Simulation summary

Compound; Space group; System; Method; Remark; Result; experimental value
LaRh4Co3O12; Im-3; -; DFT (r2SCAN); -; maximum atom-resolved spin moment 1.870 Bohr magnetons; -
ordered Mg0.4Zn0.6O; I-4m2; [001] axis strained uniaxially by -0.75%; DFT (PBEsol); -; average strain perpendicular to the loading direction 0.318 %; -
HHf2NaO5; Cm; -; BLYP; -; electron band mass 0.64 m_0; -
Pd2TeSeS2; -; sheet; PBE0@PBE; doubtful; IP 6.29 eV; -
ordered MgSn0.5Si0.5O3; R3; biaxially strained by +0.75% in the (10-10) plane; DFT (PBE); -; mean atomic volume 10.4 Å^3/atom; -
ZrO2 (zirconia); Pca21; -; DFT (PBEsol); -; "cell parameter a 5.257 angstrom; lattice parameter b 5.050 angstrom; unit cell dimension c 5.070 angstrom; theoretical density 6.081 g/cm^3; mean distance to the closest neighbouring atom 2.066 angstrom; distance from oxygen to the closest atom in its first coordination shell 2.035 angstrom"; "a = 5.26, b = 5.068, c = 5.077 Å (diffraction, on the paper's own axes); ZrO2 (phase not stated): density = 6.1 g/cm³ (ceramic, hot isostatically pressed)"
ZnGeN2 (zinc germanium nitride); R-3m; biaxially strained by +1% in the (10-10) plane; DFT (PBEsol); -; lattice strain Δd/d_0 of the (10-10) planes -0.549 %; -
LiLuO2; R-3m; -; DFT (LDA); -; theoretical energy gap 3.96 eV; -
KSbF6; P42/mcm; at 5 GPa; DFT (PBEsol); -; mean atomic volume 14.5 Å^3/atom; -
ordered Sn0.5Ge0.5S0.25Se0.75; Pm; +2.4% strain along [100], no Poisson relaxation; PBEsol0; doubtful: the k-points may have missed a band edge, or a crossing of bands; theoretical energy gap 1.85 eV; -
cubic trivanadium silicide; -; -; DFT (PBEsol); -; heat of formation -0.51 eV atom⁻¹; formation enthalpy = -154.9 kJ/mol, or -0.4014 eV/atom (cubic)
fluorite-type platinum dialuminide; -; biaxially strained by +2% in the (001) plane; MEAM (force field); -; mean atomic volume 17.6 Å^3/atom; unstrained PtAl2 (Fm-3m): volume = 17.20 Å³/atom (diffraction)
SnSi2O6; C222; -; MACE-MPA-0+D3(BJ) (machine-learned potential); -; mean atomic volume 16.2 Å^3/atom; -
GaTe (gallium telluride); -; atomically thin sheet; PBE+D3; -; average in-plane Young's modulus of the sheet 55.37 N/m; -
LaRu3Si2; P6/mmm; started as P63/m; DFT (PBEsol); -; "theoretical density 8.417 g/cm^3; mean distance to the closest neighbouring atom 2.558 angstrom; cell parameter a 5.623 angstrom; unit cell dimension c 3.590 angstrom; min. NN distance for Ru 2.420 angstrom"; a = 5.676, c = 3.558 Å (powder XRD at room temperature)
ordered CdS0.6Se0.4; R3m; -; DFT (LDA); -; heat of formation -0.62 eV atom⁻¹; -
C2Hf2N3Ti3; Imm2; -; DFT (PBE); -; mean atomic volume 10.8 Å^3/atom; -
Al3Ga2InP6; Pm; -; DFT (LDA); doubtful: it includes the strain energy of another functional's geometry; heat of formation -0.46 eV atom⁻¹; -
rhombohedral Sb2Se3; R-3m; -; PBE+D3(BJ); -; min. optical phonon freq. at Γ (imag. as negative) 54.91 cm^-1; -
K2Te (potassium telluride); Fm-3m; -; DFT (PBE); -; "theoretical density 2.478 g/cm^3; mean distance to the closest neighbouring atom 3.551 angstrom; cell parameter a 8.201 angstrom; average nearest-neighbor distance at the 8-coordinate Te site 3.551 angstrom"; density = 2.52 g/cm³ (fluorite, pycnometric), a = 8.168 Å (antifluorite)
ordered Mg0.2Zn0.8S0.8Se0.2; R3m; -; DFT (PBEsol); -; hole conductivity effective mass (directional harmonic mean) 0.412 m_0; -
FeLa2O6Ti; Amm2; -; DFT (r2SCAN); -; electron band mass 0.85 m_0; -
sphalerite zinc selenide; -; -; PET-OMAD-S+D3(BJ) (machine-learned potential); -; mean atomic volume 21.7 Å^3/atom; volume = 22.76 Å³/atom (diffraction)
ScBiO3; Cc; -1.2% biaxial strain in the (100) plane; DFT (PBEsol); -; "total energy per atom referenced to zero strain 2.687 meV per atom; average in-plane stress (tensile positive) -2.382 GPa"; -
scheelite lanthanum niobate; -; biaxially strained by -0.75% in the (001) plane; PET-OMAD-S (machine-learned potential); -; mean atomic volume 14.2 Å^3/atom; unstrained LaNbO4 (C2/c): volume = 13.95 Å³/atom (diffraction)
MgPbSSe; R3m; biaxially strained by -1.6% in the (11-20) plane; DFT (LDA); -; mean atomic volume 22.3 Å^3/atom; -
BGaSb2; P3m1; -; WC; -; mean density of states in a window of roughly ±0.2 eV centred on E_F 0.113 states/eV per atom; -
epsilon-gallium selenide; -; -; PBE+D3; -; heat of formation -0.63 eV atom⁻¹; formation enthalpy = -159 kJ/mol (298 K)
rutile zinc fluoride; -; [001] axis strained uniaxially by -3%; PBE+D3; -; mean atomic volume 11.9 Å^3/atom; unstrained ZnF2 (P42/mnm): volume = 11.56 Å³/atom (293 K, diffraction)
MoSSe; -; sheet, -1% biaxial strain in its plane; DFT (PBEsol); -; min. optical phonon freq. at Γ (imag. as negative) 133.3 cm^-1; -
LiBS2; R3m; on the lattice of LiBSe2; DFT (PBEsol); -; min. optical phonon freq. at Γ (imag. as negative) 37.45 cm^-1; -
ordered SnSe0.5Te0.5; R-3m; -; DFT (PBE); -; min. optical phonon freq. at Γ (imag. as negative) -45.05 cm^-1; -